Computed values

LDA run on C1 F2 Ti2, neutral F-site vacancy (VF) in a sheet, 45-atom cell finished: density of states within about 0.4 eV of the Fermi level = 0.368 states/eV per atom
GFN1-xTB (tight binding) run on Pb6STe2Se3 (space group C2/m) finished: highest zone-centre vibration of the computed cell = 243.8 cm⁻¹, energy of mixing from Pb6STe5 and Pb6SSe5 in the C2/m structure = -7.661 meV/atom
HSE12 run on Hf3 S2 Se1 Te3, neutral Se-on-Te antisite (SeTe) in a sheet, 36-atom cell (remark: doubtful) finished: ionization energy = 5.4 eV
r²SCAN run on Sr4In2Au6Sn3Ge5 (space group Fmm2) finished: volume = 23 Å³ per atom
HSE06+D3(BJ) run on As1 P1 (space group P3m1), 2D sheet, 1 layer finished: calculated smallest direct gap = 2.952 eV; vs measured: bulk As1 P1 (alloy, Cmce): band gap 0.23 eV (FTIR absorption)
LDA run on Ag1 Au1 (space group Pmma) finished: density of states within about 0.2 eV of the Fermi level = 0.282 states/eV per atom, mean Fermi velocity = 11.72 10⁵ m/s
MS-B86bl run on Ir1 Pd3(100) surface (space group I4/mmm), 7.8 Å film finished: work function = 5.1 eV
BEEF-vdW run on C7 Hf3 Ti4 (space group R-3m), Ta incorporated on the Hf sublattice (TaHf) (site 2 of 2), 16.7% Ta finished: density of states within about 0.4 eV of the Fermi level = 0.185 states/eV per atom